First-principles data

## Lu2Ni2Ga (space group Immm)
PBEsol+U results
electronic density of states near the Fermi level (within about 0.2 eV): 0.617 states/eV per atom

## HfCoCuSi2 (space group I-4m2)
AM05 results
electronic density of states near the Fermi level (within about 0.2 eV): 0.649 states/eV per atom

## HfAgNiCu (space group Pmmm), with the lattice vectors of HfRhNiCu
DFT-r2SCAN results
electronic density of states near the Fermi level (within about 0.2 eV): 1.050 states/eV per atom
average band velocity magnitude at EF: 2.877 10⁵ m/s
maximum atom-resolved spin moment: 0.000 Bohr magnetons

## YNi2Ga4 (space group I4/mmm)
HISS results
electronic density of states near the Fermi level (within about 0.2 eV): 0.338 states/eV per atom

## Y2ZnIn (space group P4/mmm), uniaxial strain ε = -2.4% along [001]
DFT-PBEsol results
electronic density of states near the Fermi level (within about 0.2 eV): 0.718 states/eV per atom
average band velocity magnitude at EF: 3.025 10⁵ m/s
E_strained − E_unstrained: 2.066 meV atom⁻¹
uniaxial tensile stress (negative in compression): -1.369 GPa

## HfW (space group Fd-3m)
HISS results
electronic density of states near the Fermi level (within about 0.2 eV): 0.727 states/eV per atom
average band velocity magnitude at EF: 6.462 10⁵ m/s

## ScRuGa (space group Imma)
r2SCAN+SOC results
electronic density of states near the Fermi level (within about 0.2 eV): 0.669 states/eV per atom

## TiPd (space group P4/nmm)
DFT-HSE06 results
remark: doubtful: the average over energy may be far from the value at the Fermi level itself, and can even change the other way
electronic density of states near the Fermi level (within about 0.2 eV): 0.595 states/eV per atom

## LiPtGa (space group P63/mmc), with the lattice vectors of ZrPtGa
MS0 results
electronic density of states near the Fermi level (within about 0.2 eV): 0.335 states/eV per atom

## Ca3AuN (space group Pm-3m), uniaxial strain ε = +1.2% along [001]
DFT-r2SCAN results
electronic density of states near the Fermi level (within about 0.2 eV): 0.502 states/eV per atom
E_strained − E_unstrained: 1.057 meV atom⁻¹
uniaxial tensile stress (negative in compression): 1.220 GPa

## TiNb2Ta2N5 (space group P3m1)
DFT (LDA) results
electronic density of states near the Fermi level (within about 0.2 eV): 0.300 states/eV per atom

## WC-type NbN
DFT-PBEsol results
electronic density of states near the Fermi level (within about 0.2 eV): 0.125 states/eV per atom
Voigt–Reuss–Hill shear modulus: 228.9 GPa
Young's modulus E in the Hill approximation: 560.5 GPa
elastic stiffness coefficient c11: 605.4 GPa
elastic stiffness coefficient c12: 221.3 GPa
elastic stiffness coefficient c13: 148.5 GPa
expt.: NbN (hexagonal epsilon-NbN, P63/mmc): shear modulus = 200.5 GPa (ceramic, 300 K, ultrasonic interferometry); NbN (hexagonal): Young's modulus = 480 GPa

## ordered Ti0.75Zr0.25 (space group Cmmm)
HSEsol results
electronic density of states near the Fermi level (within about 0.2 eV): 1.165 states/eV per atom
average band velocity magnitude at EF: 4.046 10⁵ m/s

## CdAl2Te4 (space group I422)
DFT-PBEsol results
electronic density of states near the Fermi level (within about 0.2 eV): 0.223 states/eV per atom

## cubic Laves phase LaNi2
DFT-PBEsol results
electronic density of states near the Fermi level (within about 0.2 eV): 0.593 states/eV per atom

## TiRuAl6 (space group P4/mmm)
DFT-r2SCAN results
electronic density of states near the Fermi level (within about 0.2 eV): 0.373 states/eV per atom